Calculated properties

formula; symmetry; system; theory; remark; result; expt.
I2KNa; R-3m, no. 166; (11-20) slab, 9.4 Å film; r2SCAN; -; electron affinity 1.62 eV; -
CSi3; P-4m2, no. 115; -; PBE; -; density of states within about 0.4 eV of the Fermi level 0.131 states/eV per atom; -
CSi7; P-4m2, no. 115; point defect B_Si (site 2 of 4), 1 in 28; LAK; -; density of states within about 0.4 eV of the Fermi level 0.101 states/eV per atom; -
Au2Ti; -; (001) slab, about 13 Å thick; PBEsol; -; work function 5.26 eV; -
bismuth tellurium chloride; P63mc, no. 186; point defect Va_Cl^×, under +1.6% of biaxial strain in the (0001) plane (on the ordered crystal's own axes), 24-atom cell; r2SCAN+D4; doubtful: the moment doesn't fit the electron count, so bands are partly filled on this k-mesh; "net spin moment of the cell 0.778 μB; largest spin moment on one atom 0.200 μB"; -
MgGeN2; R3m; (11-20) surface, 8.0 Å film; PET-OMat-S (machine-learned potential); -; surface energy 1.16 J/m2; -
yttrium monoaluminate; R-3c, no. 167; (11-20) slab, 7.9 Å film; PBE; doubtful: it includes the strain energy of another functional's geometry; surface energy 1.28 J/m2; -
h-magnesium monoxide; P63/mmc, no. 194; (11-20) slab, 5.3 Å film; LDA; -; ionization energy 5.53 eV; MgO (Fm-3m): ionisation energy = 6.7 eV (MIES)
BiInSe3; -; point defect Va_Se^× (next to 1 Bi and 2 In) in a sheet, 20-atom cell; PBE+D3(BJ); doubtful; "net spin moment of the cell 0.222 μB; largest spin moment on one atom 0.137 μB"; -
Bi3Se4; R-3m, no. 166; -; PBE+D3(BJ); -; density of states within about 0.2 eV of the Fermi level 0.393 states/eV per atom; -
rutile (titanium(IV) oxide); -; (100) slab, 11.5 Å film; PBEsol+U; doubtful: it includes the strain energy of another functional's geometry; surface energy 0.96 J/m2; TiO2 (rutile, P42/mnm): mean surface energy = 2.2 J/m² (calorimetry)
GeSi3W2; Amm2, no. 38; (010) slab, 6.9 Å film; optB86b-vdW; doubtful; density of states within about 0.2 eV of the Fermi level 0.653 states/eV per atom; -
Ge2HSi; -; freestanding sheet; HSE06; -; ionization energy 4.96 eV; -
Co2NiSi6; P-3m1, no. 164; (11-20) slab, 3.8 Å film; PET-OMat-S (machine-learned potential); -; surface energy 1.50 J/m2; -
delafossite CuO2Sc; R-3m, no. 166; point defect Cu_i^×, 28-atom cell; PBEsol; -; "calculated widest gap near the Fermi level 1.743 eV; calculated gap between filled and empty levels 0.000 eV"; undoped CuO2Sc (3-layer polytype, R-3m): optical gap = 3.88 eV (powder, UV-vis absorption spectra)
ZnSnO3; C2/m; -; PBE; -; volume 14.2 Å³/atom; -
MoNb2W3; P3m1, no. 156; -; PET-MAD-S 1.6 (machine-learned potential); -; bulk modulus 185 GPa; -
C4MoZr3; R-3m, no. 166; point defect B_C (next to 3 Mo and 3 Zr), 6.25% B; r2SCAN; -; density of states within about 0.4 eV of the Fermi level 0.236 states/eV per atom; -
GaN2Sc; P4/mmm, no. 123; -; PBE; -; energy of mixing from ScN and GaN in the Fm-3m structure 83.69 meV/atom; -
CdAs2O6; P-31m; neutral As interstitial, 27-atom cell; PBEsol; -; largest shift of a host atom 1.638 Å; -
CdSnTe2; R-3m, no. 166; (11-20) slab, 8.6 Å film; PBE+D3(BJ); doubtful: it includes the strain energy of another functional's geometry; surface energy 0.45 J/m2; -
wurtzite aluminium nitride; P63mc, no. 186; (10-10) slab, 8.0 Å film; LDA; -; surface energy 2.47 J/m2; -
Ba2RuNbO6; P4/mmm; -; PBEsol; -; "density of states within about 0.4 eV of the Fermi level 0.311 states/eV per atom; spin polarisation near the Fermi level -18.06 %; largest spin moment on one atom 0.746 μB"; -
GaMoSi; P3212, no. 153; (0001) slab, 8.8 Å film; RPBE; doubtful: it includes the strain energy of another functional's geometry; surface energy 1.77 J/m2; -